Simulation summary

1. SnSiGe₂ (P3m1, #156): DFT (PBE) volume per atom 26.0 Å³ per atom
2. NiAs-type chromium monoantimonide: DFT (PBE) electronic DOS in a window of about ±0.2 eV centered on the Fermi energy 0.558 states/eV per atom, average electron speed at the Fermi level 4.661 10⁵ m/s, electron spin polarization in an energy window around E_F 30.69 %, largest local magnetic moment (spin contribution) 2.657 μB [measured: ordered moment 2.7 μB (hexagonal, for Cr, neutron diffraction)]
3. Nb₅MoC₃B₃ (P3m1, #156), at 5 GPa: r2SCAN meta-GGA calculated band gap E_g 0.00 eV
4. PbSiC2 (P-6m2): r2SCAN+rVV10 volume per atom 18.2 Å³ per atom
5. MoSTe (R3m), at 1 GPa: GW (G0W0 from PBEsol) calculated smallest valence-to-conduction band gap at the same k-point 1.895 eV
6. Cd₃B₂Pb₃C₂ (P6̄m2, #187), at 8 GPa: SCAN electronic DOS in a window of about ±0.2 eV centered on the Fermi energy 0.329 states/eV per atom
7. Sc₂SeTe₂ (P6̄m2, #187): DFT (PBE) unit-cell edge length a 4.362 angstrom, unit-cell edge length c 9.364 angstrom, mass density 4.563 g/cm3, mean NN distance 2.805 angstrom, distance from scandium to the closest atom in its first coordination shell 2.519 angstrom, d_max from Sc to its first coordination shell 3.044 angstrom
8. B2 CoTi (Pm-3m): DFT (PBEsol) (remark: doubtful: the run may have ended in a false, metastable or unconverged electronic or spin state) electronic DOS in a window of about ±0.2 eV centered on the Fermi energy 1.435 states/eV per atom, average electron speed at the Fermi level 3.076 10⁵ m/s, largest local magnetic moment (spin contribution) 0.000 μB
9. tetragonal CaTiO3 (I4/mcm): DFT (PBEsol) (remark: doubtful: it includes the strain energy of another functional's geometry) energy per atom referenced to the Cmcm structure 6.30 meV atom⁻¹
10. cesium platinum palladium carbide Cs₄PtPdC₄ (P3̄m1, #164): WC directional harmonic mean hole mass ⟨1/m_h*⟩⁻¹ 0.488 m_e
11. Sc4YB2N7 (Cm): PET-OMat-S (machine-learned potential) lowest optical phonon frequency at Γ (imaginary shown as negative) 114.4 cm⁻¹
12. magnesium zinc oxide Mg₃ZnO₄ (Cmmm, #65), -1.6% axial strain in the [010] direction: GW (G0W0 from PBE) calculated smallest valence-to-conduction band gap at the same k-point 5.365 eV
13. cadmium manganese telluride CdMnTe₂ (R3m, #160): DFT (PBEsol) (remark: not the ground state) net magnetic moment μ 1.25 μ_B/atom
14. MoSeTe (P-6m2), +2% biaxial strain in the (0001) plane, other dimensions held: PBE+D3(BJ) calculated band gap E_g 0.38 eV
15. C3Si2 (R3m), +1% biaxial strain in the (0001) plane: DFT (PBEsol) directional harmonic mean hole mass ⟨1/m_h*⟩⁻¹ 0.613 m_e, ΔE vs. the undeformed cell 3.397 meV atom⁻¹, mean in-plane stress σ_∥ (positive = tensile) 5.539 GPa
16. tantalum niobium carbide TaNbC₂ (P3m1, #156): DFT (PBE) formation energy per atom -0.66 eV/atom
17. 2H-WSSe: HSE06 hybrid DFT calculated smallest valence-to-conduction band gap at the same k-point 2.247 eV [measured: WSSe (alloy, P63/mmc): optical gap 1.77 eV (1 layer, micro-photoluminescence peak)]
18. Ba2TiSnO6 (Fm-3m), +1.6% biaxial strain in the (001) plane: DFT (PBEsol) lowest optical phonon frequency at Γ (imaginary shown as negative) 105.8 cm⁻¹, one-third of the trace of the high-frequency dielectric tensor 5.359, static refractive index n(0) averaged over directions 2.315, refractive index difference n_e − n_o 0.002
19. ZnSiO₃ (zinc metasilicate) (Cm, #8), ε_biax = -1% in the (001) plane: PBE+D4 (remark: doubtful) directional harmonic mean hole mass ⟨1/m_h*⟩⁻¹ 1.460 m_e
20. Ti-Mo compound TiMo (Cmmm, #65): DFT (PBEsol) volume per atom 15.4 Å³ per atom
21. Cr-Fe-Pt compound CrFePt₂ (Pmmm, #47): DFT (PBEsol) electronic DOS in a window of about ±0.4 eV centered on the Fermi energy 0.923 states/eV per atom, largest local magnetic moment (spin contribution) 2.897 μB
22. B1 hafnium monocarbide, -1% axial strain in the [001] direction: DFT (PBE) mass density 12.69 g/cm3, mean NN distance 2.300 angstrom, distance from hafnium to the closest atom in its first coordination shell 2.300 angstrom, d_max from Hf to its first coordination shell 2.328 angstrom, avg. transverse strain ε_T 0.173 % [measured: unstrained HfC (NaCl type, Fm-3m): density 12.6 g/cm³]
23. Pd-Cu compound Pd₂Cu (Cmcm, #63), at 8 GPa: DFT (PBEsol) volume per atom 13.1 Å³ per atom
24. Fe-Co-Ni compound Fe₂Co₃Ni₃ (P4̄m2, #115), sheared by +4.5% between the [110] and [001] axes: DFT (PBE) net magnetic moment μ 1.48 μ_B/atom